Calculated properties

When Au<sub>5</sub>Ag<sub>4</sub>Bi in P3m1, no. 156 is calculated with PET-OMAD-S (machine-learned potential), the cell volume per atom is 20 Å^3/atom.
When C<sub>2</sub>H<sub>12</sub>N<sub>12</sub>O<sub>4</sub> in C2/c, no. 15 (under an applied pressure of 3 GPa) is calculated with r2SCAN+D3(BJ), the cell volume per atom is 8 Å^3/atom. Experimentally, C2H12N12O4 (C2/c) at ambient pressure has a volume of 9.21 Å³/atom (173 K, diffraction).
We ran DFT-r2SCAN on ordered Hg<sub>0.4</sub>Cd<sub>0.6</sub>Se in R3m, no. 160 and found that its cell volume per atom is 29 Å^3/atom.
We ran MACE-MPA-0 (machine-learned potential) on PdRuSi<sub>2</sub> in P4mm, no. 99 and found that its cell volume per atom is 14 Å^3/atom.
When V<sub>2</sub>Re<sub>7</sub> in P-3m1, no. 164 is calculated with DFT-PBEsol, the cell volume per atom is 14 Å^3/atom.
When In<sub>3</sub>Al<sub>2</sub>P<sub>2</sub>Sb<sub>3</sub> in R3m, no. 160 (uniaxial strain ε = +2.4% along [1-100]) is calculated with DFT-PBEsol, the cell volume per atom is 29 Å^3/atom.
When GaAlNBi in Pmn2<sub>1</sub>, no. 31 is calculated with rev-vdW-DF2, the cell volume per atom is 20 Å^3/atom.
We ran r2SCAN+D3(BJ) on CaTiH<sub>6</sub> in R-3m, no. 166 and found that its cell volume per atom is 9 Å^3/atom.
We ran TM on Pd<sub>2</sub>Zn<sub>3</sub> in P-3m1, no. 164 (remark: doubtful: the cell isn't fully relaxed) and found that its cell volume per atom is 16 Å^3/atom.
We ran DFT-r2SCAN on In<sub>4</sub>AlP<sub>4</sub>Sb in Imm2, no. 44 ((001) biaxial strain, ε = -3%) and found that its cell volume per atom is 25 Å^3/atom.
We ran PET-OMat-S (machine-learned potential) on Pt<sub>3</sub>Ni<sub>2</sub>CuAl<sub>6</sub> in Cmmm, no. 65 and found that its cell volume per atom is 14 Å^3/atom.
When MnCoB<sub>2</sub> in Pmc2<sub>1</sub>, no. 26 is calculated with DFT (LDA), the cell volume per atom is 8 Å^3/atom.